DFT results

compound	space group	functional	atomic volume [Å³ per atom]	experiment
Fe₆CoPt₂Ni	#99	DFT-r2SCAN	13	-
Cs₂PdBi₂	#63	DFT-HSE06	42	-
Ag6BiPSe8	F-43m	DFT-PBEsol	26	-
NbTe₂	#194	r2SCAN+D3(BJ)	27	NbTe2 (C2/m): volume 26.20 Å³/atom (diffraction)
ScTiIrNi	#216	DFT-PBEsol	15	-
ordered CdSe₀.₇₅S₀.₂₅	#215	PET-MAD-S 1.6+D3(BJ) (machine-learned potential)	27	-
MgZn₄Se₄Te	#5	DFT-HSE06	25	-
Ag2TlAsS4	I222	DFT-PBEsol	23	-
Ba₄TeSeI₂	#65	DFT-PBEsol	39	-
InAl4AsPSb3	Cm	DFT-r2SCAN	27	-
RbMoBr₆	#166	PET-OMat-S (machine-learned potential)	36	-
Fe₂Zr₃Si₄	#12	SevenNet-0 (machine-learned potential)	16	-
Y₂IrGa₃	#194	DFT-r2SCAN	19	-
Cd2Zn3Se5	R3m	r2SCAN+D3(BJ)-ATM	25	-
Ti₃SiO₈	#71	DFT-r2SCAN	10	-
AgSbS	#62	DFT-PBEsol	26	-